Crystal  Symmetry  Case  experiment  Theory  Remark  Volume per atom [Å³/atom]
beryllium oxide (BeO)  P42/mnm, no. 136  [100] axis strained uniaxially by -1%  unstrained BeO (P42/mnm): volume 6.97 Å³/atom (diffraction)  r²SCAN  -  7.1
YbCu2  Fd-3m, no. 227  -  YbCu2 (Imma): volume 18.22 Å³/atom (diffraction)  PET-OMat-S (machine-learned potential)  -  16.3
Sc4NiPt2Co  R-3m, no. 166  -  -  r²SCAN  -  16.6
BaIn  Cmcm, no. 63  -  -  r²SCAN  doubtful: it relaxed to a cell whose proportions differ from the given one's by over 8%  41.1
C28H16N2  C2/c, no. 15  -  volume 10.38 Å³/atom (190 K, diffraction)  rVV10  -  10.0
Sn4Si9C  Cm  -1.6% uniaxial strain along [001]  -  HISS+SOC  -  21.1
Nb5W2  R-3m, no. 166  -  -  r²SCAN  -  17.3
Cs2PdHgBr6  I4/mmm, no. 139  [100] axis strained uniaxially by -1%  -  r²SCAN  -  34.7
Ga2Al5P7  R3m  -1% uniaxial strain along [11-20]  -  r²SCAN  -  20.3
Sc2Cr2CSi2  C2/m, no. 12  at p = 4 GPa  -  PBEsol  -  13.6
Cs2CoSeSF  Cm, no. 8  [11-20] axis strained uniaxially by -1%  -  r²SCAN+rVV10  -  22.7
LaBi3Mo4N12  C2, no. 5  -  -  vdW-DF3-opt2  -  16.3